| compound | space group | system | expt. | functional | remark | result |
|---|---|---|---|---|---|---|
| beta-Co2As2O7 | - | under 15 GPa pressure | Co2As2O7 (P-1) at ambient pressure: volume = 11.81 Å³/atom (295 K, diffraction) | HSE06 | doubtful: the cells may be in different spin or electronic states, so their differences needn't come from the stated change | cell volume per atom 10.7 Å³/atom |
| MgNiO2 | P4/mmm, #123 | - | - | GGA-PBEsol | doubtful; without LO-TO splitting | highest Γ-point phonon frequency 536 1/cm |
| SiC | P42/mnm, #136 | - | SiC (3C, F-43m): smallest direct gap = 6.0 eV (298 K) | r²SCAN | - | computed min. direct gap 3.304 eV |
| CaZn2In | P4/mmm | on the lattice of CaAu2In | - | MS2 | - | mean density of states in a window of roughly ±0.2 eV centred on EF 0.502 states/eV per atom; mean magnitude of the group velocity on the Fermi surface 8.143 10⁵ m/s |
| Cu2GaAlO4 | P-3m1, #164 | - | - | PET-OMAD-S (machine-learned potential) | - | min. optical phonon freq. at Γ (imag. as negative) 55.48 1/cm; average lattice thermal conductivity at 300 K 22.75 W/mK; basal-plane (⊥ c) lattice thermal conductivity at T = 300 K 21.81 W/mK; lattice thermal conductivity κL along c at 300 K 24.62 W/mK; isotopically pure lattice thermal conductivity κ_pure at 300 K, averaged over x, y and z 23.04 W/mK |
| TaTiB4 | Pmma, #51 | (2,2) superlattice | - | AM05+SOC | doubtful: it includes the strain energy of another functional's geometry | ΔHf -0.96 eV atom⁻¹ |
| NaInSiO4 | I-4, #82 | - | - | GGA-PBEsol | - | min. optical phonon freq. at Γ (imag. as negative) 131.3 1/cm; orientationally averaged electronic relative permittivity εr,∞ 2.851; isotropically averaged refractive index n(λ → ∞) 1.688; refractive index difference ne − no 0.074 |
| Ti2NbCN2 | Imm2 | - | - | GGA-PBEsol | - | longitudinal wave velocity of the polycrystalline aggregate 9.406 km/s; polycrystalline transverse sound velocity 5.586 km/s; ΘD (elastic) 857.2 K |
| YMn2Ga2C | P4/mmm, #123 | - | - | PBEsol+SOC | - | mean density of states in a window of roughly ±0.2 eV centred on EF 0.633 states/eV per atom; maximum local spin moment 1.183 μ_B; maximum magnitude of the site-projected orbital moment 0.013 μ_B |
| K2NaIrH6 | Fm-3m, #225 | - | - | GGA-PBEsol | - | cell volume per atom 12.8 Å³/atom |
| MgY3O | Pm-3m, #221 | cell parameters taken from MgSc3O | - | HSE06 | - | computed VBM–CBM gap 0.00 eV |
| Zr4In2BN | P-3m1, #164 | - | - | r²SCAN | - | a-axis lattice constant 3.391 Å; length of lattice vector c 14.98 Å; D_calc 6.896 g/cm³; average nearest-neighbor distance 2.529 Å |
| Mg3PbSe4 | I-42m, #121 | - | - | r²SCAN | doubtful | electron effective mass 0.52 m0 |
| HfZr2RuN4 | I4/mmm, #139 | - | - | r²SCAN | - | ΔHf -1.35 eV atom⁻¹ |
| AuIn2Sn2Sb | R-3m | - | - | GGA-PBEsol | - | directionally averaged bare plasma frequency 7.633 eV; ab-plane unscreened plasma frequency 8.039 eV; ωp ∥ c 6.746 eV; product of resistivity and electron mean free path, averaged over directions 9.842 10⁻¹⁶ Ω m²; in-plane ρ0 × λ (⊥ c) 9.274 10⁻¹⁶ Ω m²; (ρλ)_c 11.22 10⁻¹⁶ Ω m² |
| rock salt MgSe | Fm-3m, #225 | uniaxially strained by -0.75% along [111] | - | r²SCAN | - | average lattice thermal conductivity at 300 K 11.30 W/mK; basal-plane (⊥ c) lattice thermal conductivity at T = 300 K 11.06 W/mK; lattice thermal conductivity κL along c at 300 K 11.77 W/mK; isotopically pure lattice thermal conductivity κ_pure at 300 K, averaged over x, y and z 11.68 W/mK |